Q: What does r²SCAN give for Ge1 V1 Zr1 in P-62m, No. 189?
A: The bulk modulus is 135 GPa.

Task: estimate the r2SCAN+rVV10 result for Ge1 Pb1 S8 Sn6 in R3, No. 146 (no spin).
Answer: bulk modulus 24 GPa

Task: estimate the r²SCAN result for Cr4InGaC2 in P-6m2.
Answer: bulk modulus 119 GPa

Task: estimate the r²SCAN result for KAlSi in P4/nmm.
Answer: bulk modulus 27 GPa

Q: What does r2SCAN+rVV10 give for O25 P12 in P21/m, No. 11?
A: The bulk modulus is 48 GPa.

In experiments on FeSi (P213), the bulk modulus is 168.9 GPa (ultrasonic interferometry with synchrotron X-rays).
Q: What does r²SCAN give for FeSi in P21/c?
A: The bulk modulus is 198 GPa.

Q: What does r²SCAN give for Mo1 Nb1 O6 Sr2 in P21/c, No. 14?
A: The bulk modulus is 174 GPa.

Q: What does r²SCAN give for vanadium dioxyfluoride (VO2F) in Cc, No. 9?
A: The bulk modulus is 30 GPa.

Measurements on LaCoO3 (R-3c) find a bulk modulus of 135 GPa (powder, 290 K, neutron diffraction to 6 GPa).
Q: What does r²SCAN give for cubic lanthanum cobaltite?
A: The bulk modulus is 218 GPa.

Task: estimate the r²SCAN result for Ge2 Ir1 Y2 in C2/m, No. 12.
Answer: bulk modulus 106 GPa

Task: estimate the r²SCAN result for Nb1 Os8 Ta1 in P4/m, No. 83.
Answer: bulk modulus 349 GPa

Task: estimate the GGA-PBEsol result for C2 Fe2 Ga1 Ti1 in P63/mmc, No. 194.
Answer: bulk modulus 208 GPa

Task: estimate the r2SCAN+rVV10 result for vanadium phosphorus trisulfide (VPS3) in R-3, No. 148.
Answer: bulk modulus 36 GPa

Task: estimate the GGA-PBEsol result for Re1 Tc3 in Pm-3n, No. 223.
Answer: bulk modulus 337 GPa

Q: What does r²SCAN give for Cu1 P3 S6 Se2 in P21212, No. 18?
A: The bulk modulus is 21 GPa.

In the lab, Cr2N (P-31m) shows a bulk modulus of 275 GPa.
Task: estimate the r²SCAN result for dichromium nitride (Cr2N) in P-31m, No. 162.
Answer: bulk modulus 178 GPa

Q: What does r²SCAN give for Cu1 Hf4 Ir3 in Pm, No. 6?
A: The bulk modulus is 176 GPa.

Task: estimate the r2SCAN+U result for F2 Li2 O4 P1 V1 in Pna21, No. 33.
Answer: bulk modulus 63 GPa

Q: What does r2SCAN+U give for Ca2 Cu4 Fe1 Li1 O8 in P-4m2, No. 115?
A: The bulk modulus is 144 GPa.

Q: What does r²SCAN give for Ga3 Pt1 Sc4 in Amm2, No. 38?
A: The bulk modulus is 90 GPa.

Task: estimate the r²SCAN result for O4 Tc1 Ti1 in Cmmm, No. 65.
Answer: bulk modulus 243 GPa

Task: estimate the r²SCAN result for Al1 Ba1 Na1 O6 W1 in P1, No. 1.
Answer: bulk modulus 67 GPa

Q: What does r²SCAN give for C1 Mn2 Ti3 V1 in P4/mmm, No. 123?
A: The bulk modulus is 114 GPa.

In the lab, CuS2 (Pa-3) shows a bulk modulus of 98.8 GPa (powder, X-ray diffraction to 7 GPa).
Q: What does r²SCAN give for copper disulfide (CuS2) in C2/m, No. 12?
A: The bulk modulus is 80 GPa.

Task: estimate the r²SCAN result for Ta3BC2 in Pmmn.
Answer: bulk modulus 320 GPa

Q: What does r²SCAN give for Ge5 Mn1 Ni2 Y2 in Ibam, No. 72?
A: The bulk modulus is 100 GPa.

Q: What does r2SCAN+U give for Ge1 Li2 Mn9 O12 in P3m1, No. 156?
A: The bulk modulus is 93 GPa.

Q: What does r2SCAN+U give for Mn2 Nb2 O9 Zn2 in P-3c1, No. 165?
A: The bulk modulus is 149 GPa.

Task: estimate the GGA-PBEsol result for Co1 P3 Si2 in Imm2, No. 44.
Answer: bulk modulus 116 GPa

Task: estimate the r²SCAN result for Cu1 Ga2 in Fm-3m, No. 225.
Answer: bulk modulus 92 GPa

Q: What does r²SCAN give for Hf4Fe7Co in P-62m?
A: The bulk modulus is 152 GPa.

Q: What does r²SCAN give for Pd2 Te1 in Pnma, No. 62?
A: The bulk modulus is 111 GPa.